First-principles data

crystal; symmetry; method; volume [Å³/atom]; experimental value
SrCmVO4; Aem2; r2SCAN+U; 13.2; -
Mg2ZrCu; I4/mmm; DFT-r2SCAN; 19.1; -
Hf2Nb4C3As3; C2/c; DFT-r2SCAN; 14.8; -
D019 ZrNi3; P63/mmc; DFT-r2SCAN; 12.8; volume 13.27 Å³/atom (diffraction)
Nb4PtC2; Cmcm; DFT-r2SCAN; 14.2; -
Ti4Co2Al5; P2/m; DFT-r2SCAN; 15.3; -
YNb6Sn6; Immm; DFT-r2SCAN; 21.4; YNb6Sn6 (P6/mmm): volume 20.92 Å³/atom (293 K, diffraction)
HfNb; P21/m; DFT-r2SCAN; 20.1; -
Y2Ir3ZnGe4; P-4m2; DFT-r2SCAN; 17.9; -
Na5BaTaP4; Cc; r2SCAN+rVV10; 25.8; -
Sr3Ag7Ga2; R-3m; DFT-r2SCAN; 22.4; -
CaPdPt2B; P4/mmm; DFT-r2SCAN; 15.7; -
Hf3TiC2As2; P3m1; DFT-r2SCAN; 15.2; -
GdNpPO; Pmc21; DFT-r2SCAN; 23.5; -
TlCuZrF7; Cmcm; DFT-r2SCAN; 14.8; -
CaPaCl6; C2/m; r2SCAN+rVV10; 29.7; -
PdAg6Au12; R-3; DFT-r2SCAN; 17.3; -
Sc2Pt2Ag; P4/mbm; DFT-r2SCAN; 18.5; -
V4GePN2; P-6m2; DFT-r2SCAN; 11.4; -
CuAuSb; F-43m; DFT-r2SCAN; 19.4; -
LaYPd; P21/c; DFT-r2SCAN; 28.6; -
SrIrIn; C2/m; DFT-r2SCAN; 25.0; -
CaGeP; P4/nmm; DFT-r2SCAN; 22.8; -
Hf4Zn2Al5; P2/m; DFT-r2SCAN; 17.8; -